Calculated properties

formula  space group  case  method  remark  result  measured
Fe₃Ga₂  R3̄m  -  r²SCAN  -  largest atom-resolved magnetic moment 2.42 Bohr magnetons; magnetisation μ0M 1.11 T; magnitude of the spin polarization at the Fermi level 35 %; energetic preference for ferromagnetism over the lowest-lying alternative ordering 13 meV per magnetic atom  -
Sn₂Te₃  R3̄m  -  rev-vdW-DF2  -  formation energy from the elements -0.21 eV atom⁻¹  -
Hf2CoAs  P21/m  -  r²SCAN  -  formation energy from the elements -0.76 eV atom⁻¹  -
Tl₂SnSb₂Se₆  P3̄  -  HSE  -  calculated smallest direct band-gap energy Eg,dir 1.33 eV  -
CrB-type CaSi  Cmcm  -  r²SCAN  -  average volume per atom 23.7 Å^3/atom  volume 24.22 Å³/atom (diffraction)
α-Zn₂V₂O₇  -  -  r²SCAN  -  crystal density 3.95 g/cm³; E_compound − E_competing phases -20 meV/atom; cohesive energy 5.15 eV atom⁻¹  -
(101̄4) LaCuO₃ surface  R3̄c  -  r2SCAN+U  -  E_vac − E_VBM 6.02 eV  -
(101̄0) Li₄MgGe surface  P6/mmm  -  r²SCAN  -  γ_surf 0.67 J m⁻²  -
GdZnGe  P63/mmc  (10-14) surface  r²SCAN  -  vacuum work function 3.89 eV  -
(213̄0) LaVGe₃ surface  P6₃/mmc  -  r²SCAN  -  γ_surf 1.30 J m⁻²  -
Ca₃Pd₄P₄  Pmmm  -  isotropic Eliashberg theory in PBEsol  -  superconducting critical temperature Tc from the isotropic Eliashberg equations 0.2 K  -
BaCu₃O₄  Cmmm  -  r²SCAN  -  crystal density 5.44 g/cm³; E_compound − E_competing phases 12 meV/atom; cohesive energy 4.43 eV atom⁻¹  -
Mn₂Fe₂₁B₆  Fm3̄m  -  r²SCAN  -  G-modulus 82 GPa; Young's modulus E 210 GPa  -
MgTi₅N₆  C2/m  -  r²SCAN  -  average volume per atom 9.5 Å^3/atom  -
ZnAl₂GeN₄  Pmn2₁  -  r²SCAN  -  formation energy from the elements -0.98 eV atom⁻¹  -
Zr₃S₄  Amm2  -  r²SCAN  -  crystal density 4.77 g/cm³; cohesive energy 5.96 eV atom⁻¹; density of states at the Fermi level 0.348 per eV per atom  -
Rb₃Ag₃Sb₂  R3̄m  -  HSE  -  calculated band gap 1.74 eV  -
(010) CaCo₂Ga₃ surface  Cmcm  -  r²SCAN  -  γ_surf 1.34 J m⁻²  -
CuMnTeO6  Pc  -  r²SCAN  -  G-modulus 66 GPa; Young's modulus E 179 GPa  -
NaTi₄Te₈  R3̄m  -  PBEsol+DMFT at 600 K with a fixed double counting, paramagnetic  -  DMFT gap in the paramagnetic phase 0.0 eV; DMFT mass enhancement 1.25; DMFT electronic specific heat coefficient per formula unit 25.0 mJ/(mol K²); largest equal-time local moment ⟨m_z²⟩^(1/2) from dynamical mean-field theory (DMFT) 1.58 Bohr magnetons; DMFT long-time local moment along one axis in the paramagnetic state, maximum over sites 0.24 Bohr magnetons  -
Ca3ScAl8  R3m  -  r²SCAN  the crystal is unstable  energy released on F₂ uptake 12.97 eV per molecule  -
Cd2GeSiP4  I-4  -  r2SCAN+rVV10  -  G-modulus 40 GPa; Young's modulus E 103 GPa  -
hexagonal GeSb4Te7  P-3m1  -  r2SCAN+D4  -  average volume per atom 31.9 Å^3/atom  -
Ba(BF₄)F  Pmn2₁  -  HSE  -  calculated band gap 10.01 eV  -
ZnInGaO₄  R3m  -  r²SCAN  -  formation energy from the elements -1.88 eV atom⁻¹  -
Rb2LiCl3  Cmcm  -  r2SCAN+rVV10  -  G-modulus 11 GPa; Young's modulus E 29 GPa  -
CaN₂  I4/mmm  -  r²SCAN  -  largest atom-resolved magnetic moment 0.26 Bohr magnetons; magnetisation μ0M 0.00 T; magnitude of the spin polarization at the Fermi level 0.00 %; energetic preference for ferromagnetism over the lowest-lying alternative ordering -45 meV per magnetic atom  -
V₂Se  P4/nmm  -  r2SCAN+rVV10  -  crystal density 6.30 g/cm³; E_compound − E_competing phases 172 meV/atom; cohesive energy 4.73 eV atom⁻¹; density of states at the Fermi level 0.51 per eV per atom  -
RuB  F4̄3m  -  the RPA on formation and cohesion (on r2SCAN's orbitals)  -  formation energy from exact exchange plus RPA correlation (EXX+RPA) 0.64 eV atom⁻¹; E_coh (RPA) 5.45 eV atom⁻¹  -
(001) Al₁₁O₁₅N surface  Cm  -  r2SCAN+rVV10  may be polar  γ_surf 1.48 J m⁻²  -
Zr₃Se₄  Cmmm  -  r²SCAN  -  formation energy from the elements -1.49 eV atom⁻¹  -
Co3(AsO4)2  P21/c  -  r2SCAN+U  the magnetic order is undecided  largest atom-resolved magnetic moment 2.62 Bohr magnetons; magnetisation μ0M 0.22 T; energetic preference for ferromagnetism over the lowest-lying alternative ordering -10 meV per magnetic atom  -